Simulation summary

Compound & Symmetry & System & experiment & Theory & Remark & Result \\
\hline
Y2TaNbO8 & P2, monoclinic & - & - & PBEsol & - & bulk elastic modulus 160 GPa \\
Pt3S2Se2Te2 & Cm & neutral S interstitial, 36-atom cell, from the pure elements & - & r2SCAN+D3(BJ) & - & formation energy E_f 1.5 eV \\
Hf5TiN5 & C2/m, monoclinic & - & - & HSEsol & - & computed Eg 0.0 eV \\
FeCoGa & I4mm & (100) surface, 5.7 Å film & - & HSE06 & doubtful: it includes the strain energy of another functional's geometry & surface energy 1.7 J/m2 \\
BaAgCuSb2(100) & P4/nmm, tetragonal & 4.7 Å film & - & r2SCAN+D3(BJ) & - & electronic density of states near the Fermi level (within about 0.2 eV) 0.409 states/eV per atom \\
LaScAu4In2 & R-3m, rhombohedral & gold-site silver (14-fold site), 1 in 16 & - & r2SCAN & - & unit-cell parameter a 4.815 Å; length of lattice vector c 25.63 Å; ⟨dNN⟩ (dopant site, 14-fold coordination) 3.133 Å; change in average atomic volume 0.078 % \\
Ga6AlAsSb6 & Imm2, orthorhombic & antimony-site germanium (site 3 of 3), 1 in 12 & - & LDA & doubtful: it includes the strain energy of another functional's geometry & substitutional energy 0.6 eV \\
LaGaAl3 & I4mm & - & - & WC & - & computed Eg 0.0 eV \\
Sc5In2Al & I4/mmm, tetragonal & neutral native scandium interstitial, 32-atom cell & - & r2SCAN & - & electronic density of states near the Fermi level (within about 0.4 eV) 1.024 states/eV per atom \\
Ti2TaNi2Al5(100) & P4/mbm, tetragonal & 17.2 Å film & - & PET-OMat-S (machine-learned potential) & - & surface energy 1.6 J/m2 \\
LaRuSn & C2/m, monoclinic & - & - & BLYP & - & electronic density of states near the Fermi level (within about 0.2 eV) 0.444 states/eV per atom \\
Rb3RhH6 & Fm-3m, cubic & - & - & PET-OMat-S+D3(BJ) (machine-learned potential) & - & lowest ω_opt(Γ) (< 0 if imaginary) 78.65 1/cm \\
Sr3Rh4Zn2 & - & (001)-oriented slab, about 8 Å thick (on the ordered crystal's own axes), with Ir for the outermost Rh & - & r2SCAN & - & magnetic moment 0.3 Bohr magnetons per atom \\
RuCoNi & C2/m & - & - & LDA & - & electronic density of states near the Fermi level (within about 0.2 eV) 1.548 states/eV per atom; spin polarisation in the vicinity of the Fermi level -5.93 %; largest atomic spin magnetic moment 1.140 μ_B \\
WFePt2(110) & P4/mmm, tetragonal & 3.8 Å film & - & r2SCAN & - & computed Eg 0.0 eV \\
chalcopyrite ZnGeP2 & I-42d, tetragonal & - & band gap = 2.0 eV (single crystal, absorption edge and electroreflectance) & evGW0@r2SCAN & - & computed largest energy gap near the Fermi level 1.982 eV; computed occupied-unoccupied gap 1.982 eV \\
Sb2Se & P-3m1, trigonal & antimony-site lead (site 3 of 3), 1 in 24 & - & LDA & doubtful: it includes the strain energy of another functional's geometry & substitutional energy 0.3 eV \\
V2Se3 & - & neutral vacancy on the selenium sublattice (site 3 of 3) in a sheet, 30-atom cell, V-rich & - & HSE06 & doubtful: it includes the strain energy of another functional's geometry & formation energy E_f 0.0 eV \\
Co5RuGe2Si & Amm2, orthorhombic & - & - & optPBE-vdW & - & volume per atom 12 Å³/atom \\
MgVO3 & Cmcm, orthorhombic & - & - & BEEF-vdW & - & largest atomic spin magnetic moment 0.998 μ_B \\
RbTlClBr & P4/mmm, tetragonal & neutral native bromine interstitial, 32-atom cell, from the pure elements & - & PBEsol & - & formation energy E_f 0.2 eV \\
WSTe & R3m, rhombohedral & 2D sheet, 1 layer & - & HSE06+D3 & doubtful & ionization potential (IP) 6.2 eV \\
scheelite-type ZrGeO4 & - & germanium-site lead, 1 in 4 & - & HSE06 & - & computed largest energy gap near the Fermi level 4.409 eV; computed occupied-unoccupied gap 4.409 eV \\
Ti2PdS6 & P-1 & sheet, 3 layers & - & rev-vdW-DF2 & - & ionization potential (IP) 5.7 eV \\
La3NTe3 & C2/m, monoclinic & tellurium-site phosphorus (next to 5 La and 1 Te), 16.7% P & - & AM05+SOC & - & total spin moment per cell 0.993 μ_B; largest atomic spin magnetic moment 0.181 μ_B; largest orbital moment magnitude on any atom 0.010 μ_B \\
HfVS2Se2 & C2/m & sheet, 2 layers & - & r2SCAN+D3(BJ) & - & electronic density of states near the Fermi level (within about 0.2 eV) 0.324 states/eV per atom; spin polarisation in the vicinity of the Fermi level 77.55 %; largest atomic spin magnetic moment 1.412 μ_B \\
Fe6Co2Pt & Immm, orthorhombic & - & - & PET-OMat-S (machine-learned potential) & - & bulk elastic modulus 177 GPa \\
UAsTe(100) & P4/nmm, tetragonal & 8.1 Å film & - & PBEsol & - & mean distance to the closest neighbouring atom 2.874 Å; extent of the slab's atomic coordinates along the surface normal 6.505 Å; shortest interatomic distance 2.631 Å \\
stannite Cu2CdSnS4 & I-42m, tetragonal & - & a = 5.586 Å (tetragonal) & r2SCAN & - & unit-cell parameter a 5.584 Å; length of lattice vector c 10.87 Å \\
Be2SSe & I-42d, tetragonal & sulfur-site arsenic, 1 in 8 & - & DD-RSH-CAM & - & computed occupied-unoccupied gap 0.000 eV \\
Na2MoO4 & Fddd, orthorhombic & molybdenum-site chromium, 1 in 4 & - & PBEsol & - & substitutional energy 0.7 eV \\
In2GaAlNP3 & Cm & - & - & optB88-vdW & doubtful: it includes the strain energy of another functional's geometry & ΔH_mix relative to Ga3AlNP3 (R3m) and In3AlNP3 (R3m) -40.33 meV per atom \\